KCuZrS3 [Cmcm], +1% biaxial strain in the (100) plane by LDA → calculated smallest direct gap 0.453 eV; vs measured: unstrained KCuZrS3 (Cmcm): band gap 1.4 eV (powder, diffuse reflectance)
monoclinic CSnO$_4$ [C2, #5] by HSE06 → calculated smallest direct gap 3.361 eV
α-ytterbium dihydride, -2% strain applied along the [100] axis by PBE → calculated smallest direct gap 0.293 eV
ScInAl2N4 [P3m1], -2.25% biaxial strain in the (11-20) plane, other dimensions held by PBE → calculated smallest direct gap 1.724 eV
trigonal GeTiO$_4$ [P312, #149], at the lattice parameters of GeSiO$_4$ by LDA → calculated smallest direct gap 4.280 eV
tetragonal Sn$_2$AlTaO$_6$ [P4/mmm, #123], at the lattice parameters of Sn$_2$GaTaO$_6$ by mBJ → calculated smallest direct gap 2.116 eV
shandite Co$_3$InSnS$_2$, -1.5% biaxial strain parallel to (11$\bar{2}$0) by PBE (remark: doubtful: the gap is so narrow that the bands may be crossed or inverted) → calculated smallest direct gap 0.303 eV
triclinic Be$_4$I$_5$Br$_3$ [P1, #1], -0.5% biaxial strain parallel to (001) by GLLB-SC → calculated smallest direct gap 6.940 eV